[DFT (PBEsol)] Sc2Fe3Ir in R-3m, spins up-up-down: net moment = 0.17 μB per atom
[EAM (force field)] W3Au in Pm-3n, +1.6% uniaxial strain along [111], other dimensions held: energy relative to the unstrained cell = 6.340 meV/atom, uniaxial stress, positive in tension = 7.401 GPa
[DFT (PBEsol)] Li3NbSeTe3 in R3m: static permittivity = 5.3
[WC] rock-salt niobium carbide in Fm-3m, (110) in-plane biaxial strain of -1.6%: density of states within about 0.2 eV of the Fermi level = 0.361 states/eV per atom, mean Fermi velocity = 8.094 10⁵ m/s
[optB86b-vdW] carbon dioxide (CO2) in Cmce, at 2 GPa: volume = 12.3 Å³ per atom [experimental value: CO2 (Pa-3) at ambient pressure: volume = 14.82 Å³/atom (150 K, diffraction)]
[HSE06 hybrid DFT] Ba3FeSn2O9 in P-3m1, +0.8% uniaxial strain along [11-20]: net moment = 0.27 μB per atom
[r2SCAN meta-GGA] Cu10AlIn in P-62m, +2% equibiaxial strain in (0001), other strain components zero: mean distance to the nearest neighbour = 2.582 Å, shortest distance from Cu to its first shell of neighbours = 2.553 Å, longest distance from Cu to its first shell of neighbours = 2.745 Å
[DFT (PBEsol)] TiTa7 in P4/mmm, at the lattice parameters of TiW7: density of states within about 0.2 eV of the Fermi level = 1.364 states/eV per atom
[SevenNet-0 (machine-learned potential)] Ti7Te in Fm-3m, at 6 GPa: volume = 16.9 Å³ per atom
[SCAN] LaYAgAl in P4mm: density of states within about 0.2 eV of the Fermi level = 0.691 states/eV per atom, mean Fermi velocity = 3.371 10⁵ m/s
[DFT (PBEsol)] Au2AlBO4 in I-4: volume = 11.1 Å³ per atom
[HSE06 hybrid DFT] Mg2MoO4 in C2/c: net moment = 0.29 μB per atom
[DFT (PBEsol)] WAs4 in C2/c: density of states within about 0.2 eV of the Fermi level = 0.264 states/eV per atom, shear modulus (Hill average) = 60.30 GPa, Young's modulus (Hill average) = 152.4 GPa, Poisson's ratio (Hill average) = 0.264, longitudinal speed of sound in a polycrystal = 4.773 km/s, transverse speed of sound in a polycrystal = 2.704 km/s
[DFT (PBEsol)] Mn2CoIn in F-43m (remark: doubtful): orbital moment of the most magnetic element = 0.015 μB
[DFT (PBEsol)] Co3Rh5 in P4/mmm: volume = 12.4 Å³ per atom
[BLYP] eta2-AlCu in C2/m, (001) in-plane biaxial strain of +0.75%: density of states within about 0.2 eV of the Fermi level = 0.221 states/eV per atom, energy relative to the unstrained cell = 1.035 meV/atom, mean in-plane stress, positive in tension = 1.442 GPa